{"formula": "MnGe7O16", "sg": "Cmmm", "case": "temperature: 300", "xc": "Boltzmann equation in r²SCAN", "remark": "without scattering by spins", "average κL (r2SCAN, 300 K) [W/mK]": 38.4, "lowest principal lattice thermal conductivity at room temperature from the phonon Boltzmann equation with r2SCAN force constants [W/mK]": 33.76, "ratio of maximum to minimum directional lattice thermal conductivity at room temperature from the Boltzmann transport equation with the r2SCAN functional": 1.36}
{"formula": "LuAlO3", "sg": "Pnma, no. 62", "case": "temperature: 300", "xc": "Boltzmann equation in r²SCAN", "average κL (r2SCAN, 300 K) [W/mK]": 11.21, "lowest principal lattice thermal conductivity at room temperature from the phonon Boltzmann equation with r2SCAN force constants [W/mK]": 10.36, "ratio of maximum to minimum directional lattice thermal conductivity at room temperature from the Boltzmann transport equation with the r2SCAN functional": 1.13, "mean fractional phonon linewidth ⟨Γ/ω⟩ at room temperature from r²SCAN [%]": 1.4, "fraction of the phonon thermal conductivity carried by interband tunneling at room temperature (r2SCAN BTE) [%]": 4.59, "measured": "thermal conductivity 11 W/(m K) (perovskite, single crystal, undoped, approximate literature average)"}
{"formula": "Be3SeS2", "sg": "Cmc2_1, no. 36", "case": "temperature: 300", "xc": "Boltzmann equation in r²SCAN", "average κL (r2SCAN, 300 K) [W/mK]": 47.9, "lowest principal lattice thermal conductivity at room temperature from the phonon Boltzmann equation with r2SCAN force constants [W/mK]": 44.11, "ratio of maximum to minimum directional lattice thermal conductivity at room temperature from the Boltzmann transport equation with the r2SCAN functional": 1.21, "⟨Γ/ω⟩ (phonon BTE, r2SCAN, 300 K) [%]": 0.34, "fraction of the phonon thermal conductivity carried by interband tunneling at room temperature (r2SCAN BTE) [%]": 0.25}
{"formula": "ordered K0.5Li0.5Si", "sg": "I4_1/acd, no. 142", "case": "temperature: 300", "xc": "Boltzmann equation in r²SCAN", "average κL (r2SCAN, 300 K) [W/mK]": 1.11, "lowest principal lattice thermal conductivity at room temperature from the phonon Boltzmann equation with r2SCAN force constants [W/mK]": 0.86, "ratio of maximum to minimum directional lattice thermal conductivity at room temperature from the Boltzmann transport equation with the r2SCAN functional": 1.44, "⟨Γ/ω⟩ (phonon BTE, r2SCAN, 300 K) [%]": 2.80, "fraction of the phonon thermal conductivity carried by interband tunneling at room temperature (r2SCAN BTE) [%]": 17.00}
{"formula": "La2HgO4", "sg": "P-3m1, no. 164", "case": "temperature: 300", "xc": "Boltzmann equation in r²SCAN", "average κL (r2SCAN, 300 K) [W/mK]": 6.2, "lowest principal lattice thermal conductivity at room temperature from the phonon Boltzmann equation with r2SCAN force constants [W/mK]": 5.44, "ratio of maximum to minimum directional lattice thermal conductivity at room temperature from the Boltzmann transport equation with the r2SCAN functional": 1.20, "⟨Γ/ω⟩ (phonon BTE, r2SCAN, 300 K) [%]": 2.60, "fraction of the phonon thermal conductivity carried by interband tunneling at room temperature (r2SCAN BTE) [%]": 2.20}
{"formula": "HfTiSnO6", "sg": "P21/c", "case": "temperature: 300", "xc": "Boltzmann equation in r²SCAN", "average κL (r2SCAN, 300 K) [W/mK]": 5.37, "lowest principal lattice thermal conductivity at room temperature from the phonon Boltzmann equation with r2SCAN force constants [W/mK]": 4.32, "ratio of maximum to minimum directional lattice thermal conductivity at room temperature from the Boltzmann transport equation with the r2SCAN functional": 1.38, "mean fractional phonon linewidth ⟨Γ/ω⟩ at room temperature from r²SCAN [%]": 1.7, "fraction of the phonon thermal conductivity carried by interband tunneling at room temperature (r2SCAN BTE) [%]": 10.00}
{"formula": "alpha-B2O3", "sg": "P3_121, no. 152", "case": "temperature: 300", "xc": "Boltzmann equation in r²SCAN", "average κL (r2SCAN, 300 K) [W/mK]": 9.28, "lowest principal lattice thermal conductivity at room temperature from the phonon Boltzmann equation with r2SCAN force constants [W/mK]": 4.92, "ratio of maximum to minimum directional lattice thermal conductivity at room temperature from the Boltzmann transport equation with the r2SCAN functional": 2.33, "⟨Γ/ω⟩ (phonon BTE, r2SCAN, 300 K) [%]": 1.10, "fraction of the phonon thermal conductivity carried by interband tunneling at room temperature (r2SCAN BTE) [%]": 4.00, "measured": "B2O3 (amorphous): thermal conductivity 0.58 W/(m K) (300 K)"}
{"formula": "half-Heusler TiPtSn", "sg": "F-43m", "case": "temperature: 300", "xc": "Boltzmann equation in r²SCAN", "average κL (r2SCAN, 300 K) [W/mK]": 18.9, "lowest principal lattice thermal conductivity at room temperature from the phonon Boltzmann equation with r2SCAN force constants [W/mK]": 18.92, "ratio of maximum to minimum directional lattice thermal conductivity at room temperature from the Boltzmann transport equation with the r2SCAN functional": 1.00, "⟨Γ/ω⟩ (phonon BTE, r2SCAN, 300 K) [%]": 0.54, "fraction of the phonon thermal conductivity carried by interband tunneling at room temperature (r2SCAN BTE) [%]": 0.40}
{"formula": "VCr3Si", "sg": "R3m, no. 160", "case": "temperature: 300", "xc": "Boltzmann equation in r²SCAN", "remark": "without scattering by spins", "average κL (r2SCAN, 300 K) [W/mK]": 59.4, "lowest principal lattice thermal conductivity at room temperature from the phonon Boltzmann equation with r2SCAN force constants [W/mK]": 56.20, "ratio of maximum to minimum directional lattice thermal conductivity at room temperature from the Boltzmann transport equation with the r2SCAN functional": 1.09}
{"formula": "alpha-PbO2-type SnO2", "case": "temperature: 300", "xc": "Boltzmann equation in r²SCAN", "average κL (r2SCAN, 300 K) [W/mK]": 28.0, "lowest principal lattice thermal conductivity at room temperature from the phonon Boltzmann equation with r2SCAN force constants [W/mK]": 25.18, "ratio of maximum to minimum directional lattice thermal conductivity at room temperature from the Boltzmann transport equation with the r2SCAN functional": 1.24, "⟨Γ/ω⟩ (phonon BTE, r2SCAN, 300 K) [%]": 0.70, "fraction of the phonon thermal conductivity carried by interband tunneling at room temperature (r2SCAN BTE) [%]": 1.00, "measured": "SnO2 (P42/mnm): thermal conductivity 30.3 W/(m K) (ceramic, 311 K, 98% SnO2, bulk density 6.62 g/cm3)"}
{"formula": "Mg2Nb2O7", "sg": "C2/c, no. 15", "case": "temperature: 300", "xc": "Boltzmann equation in r²SCAN", "average κL (r2SCAN, 300 K) [W/mK]": 6.6, "lowest principal lattice thermal conductivity at room temperature from the phonon Boltzmann equation with r2SCAN force constants [W/mK]": 6.13, "ratio of maximum to minimum directional lattice thermal conductivity at room temperature from the Boltzmann transport equation with the r2SCAN functional": 1.19, "⟨Γ/ω⟩ (phonon BTE, r2SCAN, 300 K) [%]": 1.79, "fraction of the phonon thermal conductivity carried by interband tunneling at room temperature (r2SCAN BTE) [%]": 10.15}
{"formula": "luzonite-type In0.25Ga0.75N", "case": "temperature: 300", "xc": "Boltzmann equation in r²SCAN", "average κL (r2SCAN, 300 K) [W/mK]": 93.7, "lowest principal lattice thermal conductivity at room temperature from the phonon Boltzmann equation with r2SCAN force constants [W/mK]": 93.72, "ratio of maximum to minimum directional lattice thermal conductivity at room temperature from the Boltzmann transport equation with the r2SCAN functional": 1.00, "⟨Γ/ω⟩ (phonon BTE, r2SCAN, 300 K) [%]": 0.20, "fraction of the phonon thermal conductivity carried by interband tunneling at room temperature (r2SCAN BTE) [%]": 0.00, "measured": "In0.25Ga0.75N (alloy, P63mc): thermal conductivity 2.8 W/(m K) (film, 608 nm, 295 K, time-domain thermoreflectance)"}
{"formula": "CuHg2GaSe4", "sg": "I-42m, no. 121", "case": "temperature: 300", "xc": "Boltzmann equation in r²SCAN", "remark": "without scattering by electrons", "average κL (r2SCAN, 300 K) [W/mK]": 1.09, "lowest principal lattice thermal conductivity at room temperature from the phonon Boltzmann equation with r2SCAN force constants [W/mK]": 0.72, "ratio of maximum to minimum directional lattice thermal conductivity at room temperature from the Boltzmann transport equation with the r2SCAN functional": 1.77}
{"formula": "Y3Sc2Al3O12", "sg": "Ia-3d", "case": "temperature: 300", "xc": "Boltzmann equation in r²SCAN", "average κL (r2SCAN, 300 K) [W/mK]": 6, "lowest principal lattice thermal conductivity at room temperature from the phonon Boltzmann equation with r2SCAN force constants [W/mK]": 5.99, "ratio of maximum to minimum directional lattice thermal conductivity at room temperature from the Boltzmann transport equation with the r2SCAN functional": 1.00, "⟨Γ/ω⟩ (phonon BTE, r2SCAN, 300 K) [%]": 1.52, "fraction of the phonon thermal conductivity carried by interband tunneling at room temperature (r2SCAN BTE) [%]": 19.62, "measured": "thermal conductivity 8.5 W/(m K) (garnet, 298 K, undoped)"}
{"formula": "MgNb6O16", "sg": "Cm, no. 8", "case": "temperature: 300", "xc": "Boltzmann equation in r²SCAN", "average κL (r2SCAN, 300 K) [W/mK]": 5.14, "lowest principal lattice thermal conductivity at room temperature from the phonon Boltzmann equation with r2SCAN force constants [W/mK]": 4.15, "ratio of maximum to minimum directional lattice thermal conductivity at room temperature from the Boltzmann transport equation with the r2SCAN functional": 1.48, "mean fractional phonon linewidth ⟨Γ/ω⟩ at room temperature from r²SCAN [%]": 2.4, "fraction of the phonon thermal conductivity carried by interband tunneling at room temperature (r2SCAN BTE) [%]": 17.30}
{"formula": "Mg3TeO6", "sg": "R-3, no. 148", "case": "temperature: 300", "xc": "Boltzmann equation in r²SCAN", "average κL (r2SCAN, 300 K) [W/mK]": 8.4, "lowest principal lattice thermal conductivity at room temperature from the phonon Boltzmann equation with r2SCAN force constants [W/mK]": 8.39, "ratio of maximum to minimum directional lattice thermal conductivity at room temperature from the Boltzmann transport equation with the r2SCAN functional": 1.00, "⟨Γ/ω⟩ (phonon BTE, r2SCAN, 300 K) [%]": 1.65, "fraction of the phonon thermal conductivity carried by interband tunneling at room temperature (r2SCAN BTE) [%]": 7.22}
{"formula": "Mg4SnAs2Se3", "sg": "I-4m2, no. 119", "case": "temperature: 300", "xc": "Boltzmann equation in r²SCAN", "average κL (r2SCAN, 300 K) [W/mK]": 13.7, "lowest principal lattice thermal conductivity at room temperature from the phonon Boltzmann equation with r2SCAN force constants [W/mK]": 8.67, "ratio of maximum to minimum directional lattice thermal conductivity at room temperature from the Boltzmann transport equation with the r2SCAN functional": 1.87, "⟨Γ/ω⟩ (phonon BTE, r2SCAN, 300 K) [%]": 0.69, "fraction of the phonon thermal conductivity carried by interband tunneling at room temperature (r2SCAN BTE) [%]": 0.74}
{"formula": "ZnInAl3As4Se", "sg": "R3m, no. 160", "case": "temperature: 300", "xc": "Boltzmann equation in r²SCAN", "average κL (r2SCAN, 300 K) [W/mK]": 15.3, "lowest principal lattice thermal conductivity at room temperature from the phonon Boltzmann equation with r2SCAN force constants [W/mK]": 9.09, "ratio of maximum to minimum directional lattice thermal conductivity at room temperature from the Boltzmann transport equation with the r2SCAN functional": 2.02, "⟨Γ/ω⟩ (phonon BTE, r2SCAN, 300 K) [%]": 0.75, "fraction of the phonon thermal conductivity carried by interband tunneling at room temperature (r2SCAN BTE) [%]": 0.64}
{"formula": "Be2PN3", "sg": "Cmc2_1, no. 36", "case": "temperature: 300", "xc": "Boltzmann equation in r²SCAN", "average κL (r2SCAN, 300 K) [W/mK]": 113.1, "lowest principal lattice thermal conductivity at room temperature from the phonon Boltzmann equation with r2SCAN force constants [W/mK]": 94.06, "ratio of maximum to minimum directional lattice thermal conductivity at room temperature from the Boltzmann transport equation with the r2SCAN functional": 1.43, "⟨Γ/ω⟩ (phonon BTE, r2SCAN, 300 K) [%]": 0.20, "fraction of the phonon thermal conductivity carried by interband tunneling at room temperature (r2SCAN BTE) [%]": 0.19}
{"formula": "ordered Cd0.5Zn0.5Te0.5S0.5", "sg": "Pmm2, no. 25", "case": "temperature: 300", "xc": "Boltzmann equation in r²SCAN", "average κL (r2SCAN, 300 K) [W/mK]": 6.8, "lowest principal lattice thermal conductivity at room temperature from the phonon Boltzmann equation with r2SCAN force constants [W/mK]": 5.61, "ratio of maximum to minimum directional lattice thermal conductivity at room temperature from the Boltzmann transport equation with the r2SCAN functional": 1.35, "⟨Γ/ω⟩ (phonon BTE, r2SCAN, 300 K) [%]": 1.77, "fraction of the phonon thermal conductivity carried by interband tunneling at room temperature (r2SCAN BTE) [%]": 0.74}
{"formula": "Al2WO6", "sg": "P4_2/mnm, no. 136", "case": "temperature: 300", "xc": "Boltzmann equation in r²SCAN", "average κL (r2SCAN, 300 K) [W/mK]": 14.1, "lowest principal lattice thermal conductivity at room temperature from the phonon Boltzmann equation with r2SCAN force constants [W/mK]": 12.96, "ratio of maximum to minimum directional lattice thermal conductivity at room temperature from the Boltzmann transport equation with the r2SCAN functional": 1.13, "⟨Γ/ω⟩ (phonon BTE, r2SCAN, 300 K) [%]": 1.43, "fraction of the phonon thermal conductivity carried by interband tunneling at room temperature (r2SCAN BTE) [%]": 4.15}
{"formula": "SmEr9Bi2Pt2Sn7Ge3O42", "sg": "P-3m1, no. 164", "case": "temperature: 300", "xc": "Boltzmann equation in r²SCAN", "average κL (r2SCAN, 300 K) [W/mK]": 2.37, "mean fractional phonon linewidth ⟨Γ/ω⟩ at room temperature from r²SCAN [%]": 4.1, "fraction of the phonon thermal conductivity carried by interband tunneling at room temperature (r2SCAN BTE) [%]": 28.75}
{"formula": "delafossite AuAlO2", "sg": "R-3m, no. 166", "case": "temperature: 300", "xc": "Boltzmann equation in r²SCAN", "average κL (r2SCAN, 300 K) [W/mK]": 38.4, "lowest principal lattice thermal conductivity at room temperature from the phonon Boltzmann equation with r2SCAN force constants [W/mK]": 34.56, "ratio of maximum to minimum directional lattice thermal conductivity at room temperature from the Boltzmann transport equation with the r2SCAN functional": 1.17, "⟨Γ/ω⟩ (phonon BTE, r2SCAN, 300 K) [%]": 0.79, "fraction of the phonon thermal conductivity carried by interband tunneling at room temperature (r2SCAN BTE) [%]": 0.39}
{"formula": "LiBC", "sg": "P6_3/mmc, no. 194", "case": "temperature: 300", "xc": "Boltzmann equation in r²SCAN", "average κL (r2SCAN, 300 K) [W/mK]": 95.6, "lowest principal lattice thermal conductivity at room temperature from the phonon Boltzmann equation with r2SCAN force constants [W/mK]": 27.18, "ratio of maximum to minimum directional lattice thermal conductivity at room temperature from the Boltzmann transport equation with the r2SCAN functional": 4.77, "⟨Γ/ω⟩ (phonon BTE, r2SCAN, 300 K) [%]": 0.70, "fraction of the phonon thermal conductivity carried by interband tunneling at room temperature (r2SCAN BTE) [%]": 0.39}